DFT results

formula  symmetry  system  method  remark  cell volume per atom [A^3/atom]  experiment
ordered Ga0.5Al0.5P  Cm  -  DFT-PBEsol  -  20.4  -
NbMo3N4  P-6m2  ε_biax = +2% in the (10-10) plane  DFT-PBEsol  -  10.3  -
Co3Pt2Pd3  P4mm  -  DFT-PBEsol  -  13.3  -
KCaBi  P4/nmm  -  SevenNet-0 (machine-learned potential)  -  42.0  -
LiAg2Cd  Fm-3m  -  DFT (r2SCAN)  -  17.4  -
InGaNAs  R3m  at 4 GPa  DFT-PBE  -  18.8  -
ordered Zr0.5Ti0.5O2  I-4m2  [001] axis strained uniaxially by -1.5%  rigid-ion Morse (force field)  -  12.8  -
HfSnSi2O8  P3  -  DFT-PBE  -  20.3  -
MnFeNi6  P4/mmm  ε_biax = -2% in the (001) plane  DFT-PBEsol  -  10.5  -
Hg6STe5  P-4m2  -  DFT (r2SCAN)  -  33.9  -
Si  Cmcm  -  optB88-vdW  -  17.0  Si (Fd-3m): volume = 20.02 Å³/atom (298 K, diffraction)
Co2PF  R-3m  -  DFT-PBEsol  -  10.1  -
TiTaMo4  Amm2  [001] axis strained uniaxially by +0.8%  EAM (force field)  -  16.3  -
CsF (cesium fluoride)  P6_3/mmc  -  DFT (r2SCAN)  -  32.8  CsF (Fm-3m): volume = 27.11 Å³/atom (diffraction)
ScCd2InO5  P63/mmc  -  DFT-PBEsol  -  14.3  -
HfZrCN  R3m  ε_biax = -2.25% in the (0001) plane  PET-OMAD-S (machine-learned potential)  -  11.7  -
MgCo3O4  P3m1  -  rigid-ion Morse (force field)  not the ground state  12.0  -
Al2Ga6Te3Se3S2  Pm  -  MACE-MPA-0+D3(BJ) (machine-learned potential)  -  25.8  -
AgBSi  P63/mmc  -  DFT (LDA)  -  13.4  -
beta-silver(I) telluride  P2_1/c  ε_biax = +1.5% in the (001) plane  DFT-PBE  -  23.8  unstrained Ag2Te (P21/c): volume = 22.58 Å³/atom (295 K, diffraction)
FePt2Ni9  P4/mmm  -  DFT-PBEsol  -  11.3  -
LiNbO3 (LN)  C2/m  [010] axis strained uniaxially by +0.8%  DFT-PBEsol  -  12.0  unstrained LiNbO3 (R3c): volume = 10.61 Å³/atom (293 K, diffraction)
zinc-blende BeSe  F-43m  -  DFT (LDA)  -  16.4  -
ZrTi5N6  C2/m  ε_biax = +2% in the (001) plane  SevenNet-l3i5 (machine-learned potential)  -  10.3  -
RbKPb2I6  P4/mmm  -  MACE-MPA-0 (machine-learned potential)  -  52.1  -
brookite titania  -  -  GFN1-xTB (tight binding)  -  9.6  volume = 10.72 Å³/atom (diffraction)
zincblende gallium(III) nitride  F-43m  -  DFT (r2SCAN)  -  11.4  GaN (P63mc): volume = 11.52 Å³/atom (diffraction)
ordered Ge0.375Si0.625  Cmm2  [010] axis strained uniaxially by +1.6%  DFT (r2SCAN)  -  21.2  -
NiAg2Hg  C2/m  ε_biax = +1.6% in the (100) plane  DFT-PBE  -  17.2  -
SnCO4  I-4  ε_biax = -1.2% in the (001) plane  PET-OMAD-S (machine-learned potential)  -  12.4  -
Mg2Al5  I4/mmm  [110] axis strained uniaxially by -1.2%  PET-OMAD-S (machine-learned potential)  -  17.5  -
Li2MgSn  P6_3/mmc  -  DFT-PBEsol  -  21.3  -